{"compound": "ordered AlP0.4As0.4Sb0.2", "space_group": "Imm2", "method": "r2SCAN", "cell volume per atom [Å³/atom]": 23.1}
{"compound": "SiO2", "space_group": "P-3m1", "method": "rev-vdW-DF2", "lowest Γ-point phonon frequency excluding acoustic modes (imaginary reported as negative) [cm^-1]": 543.5}
{"compound": "ordered Sc0.25In0.5Al0.25N", "space_group": "R-3m", "system": "(0001)-plane biaxial strain: +1.2%", "method": "DD-PBE0", "calculated lowest direct band-gap energy E_dir [eV]": 2.621}
{"compound": "ordered Ba0.25Ca0.75O", "space_group": "Cmmm", "method": "r2SCAN", "D_calc [g cm⁻³]": 4.259, "average nearest-neighbor distance ⟨d_NN⟩ [angstrom]": 2.450, "cell length a [angstrom]": 7.108, "unit-cell edge length b [angstrom]": 10.02, "unit cell dimension c [angstrom]": 3.522, "mean bond length between the O site and its 6 nearest neighbours [angstrom]": 2.505}
{"compound": "Sc2MoC2", "space_group": "C2/c", "method": "MACE-MPA-0 (machine-learned potential)", "formation energy from the elements [eV atom⁻¹]": -0.52}
{"compound": "Lu8Si5C", "space_group": "I-4", "system": "in the Sc8Si5C lattice", "method": "optB88-vdW", "calculated band gap [eV]": 0.00}
{"compound": "lithium tantalum oxide (Li3TaO4)", "space_group": "C2/m", "system": "(001)-plane biaxial strain: -3%", "method": "PBEsol", "cell volume per atom [Å³/atom]": 8.9, "experiment": "unstrained Li3TaO4 (C2/c): volume 9.43 Å³/atom (293 K, diffraction)"}
{"compound": "HfGeO4", "space_group": "P2_12_12", "method": "PBEsol", "static dielectric constant": 20.5}
{"compound": "thallium iridium telluride (TlIrTe2)", "space_group": "P-3m1", "system": "in the KIrTe2 lattice", "method": "r2SCAN", "average DOS within approximately ±0.2 eV of the Fermi level [states/eV per atom]": 0.193, "average band velocity magnitude at E_F [10⁵ m/s]": 4.023}
{"compound": "PbSi3CGe3", "space_group": "Amm2", "system": "(010) biaxial strain, ε_∥ = +2.25%, ε_⊥ = 0", "method": "HSE12s", "calculated band gap [eV]": 0.00}
{"compound": "COSe", "space_group": "R3m", "system": "in the COS lattice", "method": "optPBE-vdW", "calculated lowest direct band-gap energy E_dir [eV]": 3.821}
{"compound": "In3Ga2P3Bi2", "space_group": "R3m", "system": "on the lattice of In3Ga2P3Sb2", "method": "MACE-MPA-0 (machine-learned potential)", "remark": "without LO-TO splitting", "top zone-centre optical mode [cm^-1]": 345}
{"compound": "indium manganese gallium fluoride (InMnGaF6)", "space_group": "P312", "system": "(0001)-plane biaxial strain: +3%", "method": "mTASK", "magnetization M [μ_B/atom]": 0.56}
{"compound": "CuAl2-type FeSn2", "method": "HSE06", "remark": "not the ground state", "magnetization M [μ_B/atom]": 0.83}
{"compound": "Mg2CdIr9", "space_group": "Imm2", "method": "LDA", "remark": "doubtful: it includes the strain energy of another functional's geometry", "ΔH_mix relative to MgIr3 (Imm2) and CdIr3 (Imm2) [meV per atom]": -6.527}
{"compound": "intermetallic AuCuZn2", "space_group": "Pmmn", "method": "PBEsol", "λ": 0.377, "electron mean free path at room temperature [nm]": 14.31}
{"compound": "potassium actinium scandium selenide (K2AcScSe4)", "space_group": "P2/m", "method": "r2SCAN", "cell length a [angstrom]": 7.461, "unit-cell edge length b [angstrom]": 4.296, "unit cell dimension c [angstrom]": 8.018, "D_calc [g cm⁻³]": 4.523, "average nearest-neighbor distance ⟨d_NN⟩ [angstrom]": 2.971, "conventional unit cell angle β [degrees]": 107.9}
{"compound": "Cs2CdCl2Br2", "space_group": "I4/mmm", "method": "PBEsol", "formation energy from the elements [eV atom⁻¹]": -1.65}
{"compound": "MgZnCd5Te7", "space_group": "Cm", "system": "at 4 GPa", "method": "PBEsol", "lowest Γ-point phonon frequency excluding acoustic modes (imaginary reported as negative) [cm^-1]": 18.28}
{"compound": "Mg5CdS2Se4", "space_group": "P1", "method": "PBEsol", "calculated band gap [eV]": 2.30}
{"compound": "Sr3CoO6", "space_group": "C2/m", "method": "PBEsol+SOC", "magnetization M [μ_B/atom]": 0.30}
{"compound": "intermetallic Mo2Ag2Cu", "space_group": "I4mm", "method": "MACE-MPA-0 (machine-learned potential)", "cell volume per atom [Å³/atom]": 15.7}
{"compound": "platinum copper silver antimonide (PtCuAgSb)", "space_group": "F-43m", "method": "HSE06", "remark": "without LO-TO splitting", "top zone-centre optical mode [cm^-1]": 136}
{"compound": "Mo2VN3", "space_group": "Amm2", "method": "PBEsol", "average DOS within approximately ±0.2 eV of the Fermi level [states/eV per atom]": 0.492, "Hill-averaged shear modulus G_H [GPa]": 222.2, "Young's modulus E in the Hill approximation [GPa]": 555.6, "direction-averaged ω_p [eV]": 5.576, "product of resistivity and electron mean free path, averaged over directions [10⁻¹⁶ Ω m²]": 7.964, "VRH Poisson's ratio": 0.250}
{"compound": "sodium lithium antimonide (Na2LiSb)", "space_group": "F-43m", "method": "PBEsol", "cell length a [angstrom]": 7.127, "D_calc [g cm⁻³]": 3.205, "average nearest-neighbor distance ⟨d_NN⟩ [angstrom]": 3.086}
{"compound": "SrRhAs", "space_group": "P63/mmc", "method": "PBEsol", "bulk modulus B_0 [GPa]": 81}
{"compound": "intermetallic Pd3In", "space_group": "R-3m", "method": "HSE06", "calculated band gap [eV]": 0.00}
{"compound": "Ge3Al5", "space_group": "Cmmm", "method": "PBEsol", "remark": "doubtful", "average DOS within approximately ±0.2 eV of the Fermi level [states/eV per atom]": 0.420}
{"compound": "Al8N5P3", "space_group": "P3m1", "method": "LAK", "calculated band gap [eV]": 0.00}
{"compound": "intermetallic Ca2MgRh2", "space_group": "Immm", "method": "SevenNet-0 (machine-learned potential)", "remark": "doubtful: it relaxed to a cell whose proportions differ from the given one's by over 8%", "cell volume per atom [Å³/atom]": 21.9}
{"compound": "Fe5Al4Si", "space_group": "P4/mmm", "method": "PBEsol+SOC", "average DOS within approximately ±0.2 eV of the Fermi level [states/eV per atom]": 1.010, "largest local magnetic moment (spin contribution) [Bohr magnetons]": 0.756, "largest orbital moment magnitude on any atom [Bohr magnetons]": 0.041}
{"compound": "sodium mercury sulfide (Na2HgS2)", "space_group": "I4/mmm", "method": "r2SCAN", "static dielectric constant": 6.5}